Calculated properties

compound  space group  method  atomic volume [A^3/atom]  experiment
LiAg2Ga  Fm-3m  PBEsol  15  -
tetragonal TiTaRu2  P4/mmm  PBEsol  15  -
rhombohedral Mg2LaTaO6  R-3  PBEsol  13  -
hexagonal YAgPb  P-62m  PET-OMat-S (machine-learned potential)  25  -
trigonal ordered CdS0.5Te0.5  P3m1  SevenNet-0 (machine-learned potential)  31  -
Sn3SeTe2  P-3m1  PET-OMAD-S (machine-learned potential)  29  -
Sn3Si5  P-43m  GFN1-xTB (tight binding)  26  -
cubic KWO3  Pm-3m  LDA  12  -
orthorhombic Ru  Cmcm  PET-OMAD-S (machine-learned potential)  13  Ru (P63/mmc): volume 13.57 Å³/atom (diffraction)
orthorhombic Ta2NbCN2  Amm2  PBE  12  -
AlB5N6  Cm  rev-vdW-DF2  9  -
ZrV  Pm-3m  MACE-MPA-0 (machine-learned potential)  19  -
B1 GdN  -  SevenNet-0 (machine-learned potential)  16  volume 15.62 Å³/atom (diffraction)
Ga4AlP3Sb2  Cm  PBE  24  -
3R-WS2  -  r2SCAN+rVV10  18  volume 17.74 Å³/atom (diffraction)
alpha-LiAlO2  -  r2SCAN+D3(BJ)-ATM  8  LiAlO2 (P41212): volume 10.43 Å³/atom (345 K, diffraction)